Simulation summary

KNaFeF4 (#107), at p = 6 GPa
functional: vdW-DF2
maximum local spin moment: 3.495 μ_B

MnS (manganese monosulfide) (#194), at p = 5 GPa
functional: HSE06
maximum local spin moment: 4.134 μ_B
experiment: MnS (α, Fm-3m) at ambient pressure: ordered moment 5 μB (for Mn, low temperature, neutron diffraction)

AuFeOS (Cmme)
functional: HSE06
maximum local spin moment: 3.789 μ_B

KMn4Fe3O12 (#204)
functional: r²SCAN
maximum local spin moment: 4.050 μ_B

Fe2CoZn7O10 (#1)
functional: PBE+U
maximum local spin moment: 3.720 μ_B

AuFeV2O7 (C2), +1% biaxial strain in the (001) plane
functional: PBE
maximum local spin moment: 3.924 μ_B
ΔE vs. the undeformed cell: 0.662 meV/atom
⟨σ_∥⟩ (tension positive): 1.026 GPa

Bi2FeAlS6 (#146)
functional: PBEsol
maximum local spin moment: 3.447 μ_B

CrCl3 (chromium trichloride), two-dimensional structure
functional: PBE
maximum local spin moment: 2.855 μ_B

YTi2Co3Si3 (#38)
functional: PBE
maximum local spin moment: 0.000 μ_B

Cs2Fe3TiF12 (#12)
functional: PBE+U
maximum local spin moment: 3.780 μ_B

Sr2FeO3Cl (P4/nmm), spins alternating (100) planes
functional: PBEsol
maximum local spin moment: 3.496 μ_B
relative energy vs. the run started from ferromagnetic order: 0.99 meV per Fe atom
experiment: Sr2FeO3Cl (P4/nmm): ordered moment 3.93 μB (for Fe, at 4 K, by neutron diffraction, on a powder)

NiBr2 (nickel dibromide), two-dimensional structure
functional: HSE06
maximum local spin moment: 1.592 μ_B

HfZrVSe6, sheet
functional: HSE06
remark: doubtful: the k-mesh, or the interpolation on it, may be too coarse
maximum local spin moment: 1.680 μ_B

SrFe2OS2 (#59)
functional: PBEsol
maximum local spin moment: 2.918 μ_B
experiment: ordered moment 3.3 μB (for Fe, 10 K, neutron powder diffraction)

KLiMnS2 (#119)
functional: PW91
remark: not the ground state
maximum local spin moment: 4.275 μ_B

Pb2TiVS6 (Pmm2)
functional: r²SCAN
maximum local spin moment: 0.916 μ_B